Simulation summary

Zr3Ti3SiAs2 in #189 / DFT-PBEsol / C33: 241.0 GPa / C44: 105.1 GPa / polycrystalline Poisson's ratio ν (Hill average): 0.250 / longitudinal wave speed cL in a polycrystal: 6.492 km/s / transverse wave speed cT in a polycrystalline solid: 3.748 km/s / θD from elastic constants: 480.3 K
LiAgAl2Se4 (lithium silver aluminum selenide) in #121 / DFT-PBEsol / C33: 67.33 GPa / C44: 19.39 GPa / polycrystalline Poisson's ratio ν (Hill average): 0.343 / longitudinal wave speed cL in a polycrystal: 4.134 km/s / transverse wave speed cT in a polycrystalline solid: 2.024 km/s / θD from elastic constants: 237.1 K
Pb2CdSe2Te in #156 / DFT-PBEsol / C33: 74.64 GPa / C44: 26.59 GPa / polycrystalline Poisson's ratio ν (Hill average): 0.328 / longitudinal wave speed cL in a polycrystal: 3.220 km/s / transverse wave speed cT in a polycrystalline solid: 1.631 km/s / θD from elastic constants: 179.6 K
Ni3InSi2 (nickel indium silicide) in #191 / DFT-PBEsol / C33: 326.2 GPa / C44: 68.89 GPa / Drude ħω_p (rms average over x, y and z): 4.916 eV / free-carrier plasma energy in the ab plane: 3.557 eV / Drude plasma frequency for light polarized along c: 6.869 eV / ρ × λ (directional average): 14.60 10⁻¹⁶ Ω m²
intermetallic VPt3Zn2 in #123 / DFT-PBEsol / C33: 286.0 GPa / C44: 98.43 GPa / polycrystalline Poisson's ratio ν (Hill average): 0.316 / longitudinal wave speed cL in a polycrystal: 4.726 km/s / transverse wave speed cT in a polycrystalline solid: 2.452 km/s / θD from elastic constants: 339.6 K
InAl4N2As3 in #160 / DFT (r2SCAN) / C33: 206.2 GPa / C44: 37.93 GPa / polycrystalline Poisson's ratio ν (Hill average): 0.344 / theoretical Vickers hardness (Hv, empirical model): 4.936 GPa / longitudinal wave speed cL in a polycrystal: 5.675 km/s / transverse wave speed cT in a polycrystalline solid: 2.770 km/s
intermetallic Sc2RuCu2 in #139 / DFT-PBEsol / C33: 196.7 GPa / C44: 59.82 GPa / polycrystalline Poisson's ratio ν (Hill average): 0.295 / longitudinal wave speed cL in a polycrystal: 5.502 km/s / transverse wave speed cT in a polycrystalline solid: 2.964 km/s / θD from elastic constants: 398.1 K
Ca2LaBiO6 in R-3 / HISS / C33: 182.1 GPa / C44: 62.43 GPa / polycrystalline Poisson's ratio ν (Hill average): 0.281 / longitudinal wave speed cL in a polycrystal: 6.048 km/s / transverse wave speed cT in a polycrystalline solid: 3.338 km/s / θD from elastic constants: 448.3 K
intermetallic CaZn2Ag2 in #139 / DFT-PBEsol / C33: 103.5 GPa / C44: 27.00 GPa / Drude ħω_p (rms average over x, y and z): 6.534 eV / free-carrier plasma energy in the ab plane: 6.398 eV / Drude plasma frequency for light polarized along c: 6.798 eV / ρ × λ (directional average): 10.27 10⁻¹⁶ Ω m²
MgLaCo2P2 (magnesium lanthanum cobalt phosphide) in #164 / hybrid DFT (HSE06) / C33: 231.3 GPa / C44: 78.09 GPa / polycrystalline Poisson's ratio ν (Hill average): 0.261 / longitudinal wave speed cL in a polycrystal: 6.035 km/s / transverse wave speed cT in a polycrystalline solid: 3.433 km/s / θD from elastic constants: 456.7 K
Hf2TiSnC4 in P3m1 / DFT-PBEsol / C33: 174.8 GPa / C44: 51.94 GPa / polycrystalline Poisson's ratio ν (Hill average): 0.357 / longitudinal wave speed cL in a polycrystal: 5.186 km/s / transverse wave speed cT in a polycrystalline solid: 2.442 km/s / θD from elastic constants: 333.0 K
TiRu5Si4 (titanium ruthenium silicide) in #123 / hybrid DFT (HSE06) / C33: 558.2 GPa / C44: 64.35 GPa / polycrystalline Poisson's ratio ν (Hill average): 0.323 / longitudinal wave speed cL in a polycrystal: 7.008 km/s / transverse wave speed cT in a polycrystalline solid: 3.586 km/s / θD from elastic constants: 513.7 K
CsNaS (cesium sodium sulfide) in #166 / DFT-PBEsol / C33: 13.72 GPa / C44: 11.91 GPa / polycrystalline Poisson's ratio ν (Hill average): 0.292 / longitudinal wave speed cL in a polycrystal: 2.734 km/s / transverse wave speed cT in a polycrystalline solid: 1.482 km/s / θD from elastic constants: 153.2 K
CsBaCO3F in #187 / DFT-PBEsol / C33: 77.63 GPa / C44: 11.92 GPa / polycrystalline Poisson's ratio ν (Hill average): 0.317 / longitudinal wave speed cL in a polycrystal: 3.860 km/s / transverse wave speed cT in a polycrystalline solid: 1.996 km/s / θD from elastic constants: 247.9 K
CaPd2As2 in I4/mmm / DFT-PBEsol / C33: 155.8 GPa / C44: 33.61 GPa / polycrystalline Poisson's ratio ν (Hill average): 0.367 / longitudinal wave speed cL in a polycrystal: 4.414 km/s / transverse wave speed cT in a polycrystalline solid: 2.026 km/s / θD from elastic constants: 256.5 K; vs experiment: Debye temperature 276 K (ThCr2Si2-type, collapsed tetragonal, single crystal, calorimetric, low-temperature heat capacity)
intermetallic Nb2Pt in #129 / DFT-PBEsol / C33: 347.7 GPa / C44: 51.37 GPa / polycrystalline Poisson's ratio ν (Hill average): 0.367 / longitudinal wave speed cL in a polycrystal: 4.888 km/s / transverse wave speed cT in a polycrystalline solid: 2.238 km/s / θD from elastic constants: 293.0 K
CsTlO2 in R-3m / DFT-PBEsol / C33: 135.4 GPa / C44: 24.49 GPa / polycrystalline Poisson's ratio ν (Hill average): 0.352 / longitudinal wave speed cL in a polycrystal: 3.649 km/s / transverse wave speed cT in a polycrystalline solid: 1.744 km/s / θD from elastic constants: 222.8 K
Ga2AlP2As in #119 / WC / C33: 119.2 GPa / C44: 58.33 GPa / polycrystalline Poisson's ratio ν (Hill average): 0.251 / theoretical Vickers hardness (Hv, empirical model): 6.974 GPa / longitudinal wave speed cL in a polycrystal: 5.965 km/s / transverse wave speed cT in a polycrystalline solid: 3.439 km/s
intermetallic WRu5Al4 in #123 / DFT-PBEsol / C33: 353.5 GPa / C44: 135.6 GPa / polycrystalline Poisson's ratio ν (Hill average): 0.294 / longitudinal wave speed cL in a polycrystal: 6.250 km/s / transverse wave speed cT in a polycrystalline solid: 3.374 km/s / θD from elastic constants: 471.2 K
intermetallic Zr2Co3Al in #166 / hybrid DFT (HSE06) / C33: 329.3 GPa / C44: 42.38 GPa / polycrystalline Poisson's ratio ν (Hill average): 0.305 / longitudinal wave speed cL in a polycrystal: 5.862 km/s / transverse wave speed cT in a polycrystalline solid: 3.106 km/s / θD from elastic constants: 427.8 K
Sn4Te5 (tin telluride) in #87 / DFT-PBEsol / C33: 88.13 GPa / C44: 6.42 GPa / polycrystalline Poisson's ratio ν (Hill average): 0.335 / longitudinal wave speed cL in a polycrystal: 2.844 km/s / transverse wave speed cT in a polycrystalline solid: 1.418 km/s / θD from elastic constants: 149.8 K
intermetallic Ca2AgPt3 in #166 / hybrid DFT (HSE06) / C33: 176.8 GPa / C44: 38.12 GPa / polycrystalline Poisson's ratio ν (Hill average): 0.319 / longitudinal wave speed cL in a polycrystal: 4.036 km/s / transverse wave speed cT in a polycrystalline solid: 2.083 km/s / θD from elastic constants: 258.3 K
BeCu2Br4 (beryllium copper bromide) in #121 / DFT-PBEsol / C33: 45.18 GPa / C44: 20.94 GPa / highest phonon frequency at q = 0 for the cell used in the calculation: 478.3 1/cm / polycrystalline Poisson's ratio ν (Hill average): 0.302 / longitudinal wave speed cL in a polycrystal: 3.175 km/s / transverse wave speed cT in a polycrystalline solid: 1.690 km/s
GeSbS3 in #160 / rVV10 / C33: 43.57 GPa / C44: 5.24 GPa / polycrystalline Poisson's ratio ν (Hill average): 0.397
SrZrO2Te in #99 / DFT-PBEsol / C33: 96.94 GPa / C44: 17.89 GPa / polycrystalline Poisson's ratio ν (Hill average): 0.333 / longitudinal wave speed cL in a polycrystal: 4.967 km/s / transverse wave speed cT in a polycrystalline solid: 2.486 km/s / θD from elastic constants: 301.3 K
intermetallic VW7 in #123 / DFT-PBEsol / C33: 533.4 GPa / C44: 138.5 GPa / polycrystalline Poisson's ratio ν (Hill average): 0.295 / longitudinal wave speed cL in a polycrystal: 5.288 km/s / transverse wave speed cT in a polycrystalline solid: 2.853 km/s / θD from elastic constants: 381.6 K
intermetallic LaNiPtGa in #160 / DFT-PBEsol / C33: 133.0 GPa / C44: 22.69 GPa / polycrystalline Poisson's ratio ν (Hill average): 0.348 / longitudinal wave speed cL in a polycrystal: 3.788 km/s / transverse wave speed cT in a polycrystalline solid: 1.827 km/s / θD from elastic constants: 228.5 K
TiCoAl5 in P4/mmm / hybrid DFT (HSE06) / C33: 256.8 GPa / C44: 74.29 GPa / polycrystalline Poisson's ratio ν (Hill average): 0.235 / longitudinal wave speed cL in a polycrystal: 7.771 km/s / transverse wave speed cT in a polycrystalline solid: 4.571 km/s / θD from elastic constants: 612.1 K
HfPd5Zn in P4/mmm / DFT-PBEsol / C33: 197.2 GPa / C44: 81.70 GPa / polycrystalline Poisson's ratio ν (Hill average): 0.332 / longitudinal wave speed cL in a polycrystal: 4.587 km/s / transverse wave speed cT in a polycrystalline solid: 2.299 km/s / θD from elastic constants: 306.4 K
intermetallic Nb3Co4Cu in #139 / DFT-PBEsol / C33: 313.6 GPa / C44: 113.6 GPa / polycrystalline Poisson's ratio ν (Hill average): 0.340 / longitudinal wave speed cL in a polycrystal: 6.000 km/s / transverse wave speed cT in a polycrystalline solid: 2.953 km/s / θD from elastic constants: 422.3 K
NbMo2SiC4 in #156 / DFT-PBEsol / C33: 292.4 GPa / C44: 99.40 GPa / polycrystalline Poisson's ratio ν (Hill average): 0.359 / longitudinal wave speed cL in a polycrystal: 7.084 km/s / transverse wave speed cT in a polycrystalline solid: 3.325 km/s / θD from elastic constants: 485.9 K
ZrPd5As (zirconium palladium arsenide) in #123 / DFT-PBEsol / C33: 232.8 GPa / C44: 64.78 GPa / polycrystalline Poisson's ratio ν (Hill average): 0.356 / longitudinal wave speed cL in a polycrystal: 4.928 km/s / transverse wave speed cT in a polycrystalline solid: 2.329 km/s / θD from elastic constants: 309.7 K